compound  symmetry  case  theory  remark  computed E_g [eV]  measured
GaAlN₂(112̄0)  #156  4.8 Å thick film  r²SCAN  -  2.0  -
GaAl₂P₃(112̄0)  #156  3.8 Å thick film  HSE06@PBE  -  2.9  -
InGaS₂  #160  -  PBE0@PBE  -  2.3  -
LiPt₂Sn(101̄0)  #194  11.7 Å thick film  r2SCAN+SOC  -  0.0  -
wurtzite GaN  -  -  GGA-PBEsol  -  1.9  band gap = 3.4 eV (bulk)
La2N2IBr  -  sheet  optB86b-vdW  -  0.7  -
Mg₂CdZn₂Te₅(010)  #44  8.9 Å thick film  HSE06  -  2.7  -
2H-GaAs(112̄0)  -  12.0 Å thick film  HSE06@PBE  -  1.7  bulk GaAs (cubic, F-43m): band gap = 1.35 eV
TiTaNbC₃(110)  #107  4.4 Å thick film  GGA-PBE  -  0.0  -
greenockite (CdS)  -  (101̄0) surface, 10.9 Å thick film  PBE+D3  -  1.5  bulk CdS (greenockite, P63mc): band gap = 2.4 eV
In₂SeS  #160  isolated sheet, 4-layer stack  PBE0@PBE  -  1.9  -
4H-SnS₂  -  isolated sheet, 5-layer stack  PBE+D3  -  1.2  bulk SnS2 (4-layer polytype, P63mc): band gap = 2.22 eV (optical absorption)
InGaAlN₃  #8  -  HSE06@PBE  -  2.4  -
cubic Na₃SbSe₄(001)  -  18.5 Å thick film  PBE0@PBE  -  2.7  -
Cd₆S₃TeSe₂  #157  -  GGA-PBEsol  -  0.4  -
TiAl₂(001)  #63  3.8 Å thick film  GGA-PBEsol  -  0.0  -
rutile GeO₂(100)  #136  4.4 Å thick film  HSE06@PBE  -  4.4  bulk GeO2 (rutile, P42/mnm): band gap = 4.68 eV (10 K, optical absorption)
Ga₄As₃P  #215  -  TASK  -  1.6  Ga4As3P (alloy, F-43m): band gap = 1.72 eV (film, photoluminescence)
In₂Ga₃P₂As₃  #8  -  PBE+D3(BJ)  -  0.3  -
GaAlSe₃(010)  #8  5.7 Å thick film  HSE06@PBE  -  1.8  -
W  Im-3m  (111) surface, 22.8 Å film  r2SCAN+rVV10  -  0.0  bulk W (Im-3m): band gap = 0 eV (a metal, no gap)
Ga₆Te₃Se₂S  -  isolated sheet  PBE+D4  -  1.5  -
BaMgBO3F  P-6  -  r2SCAN0  -  6.9  -
LiFeP  P4/nmm  (100) surface, 5.5 Å film  rSCAN  doubtful  0.0  -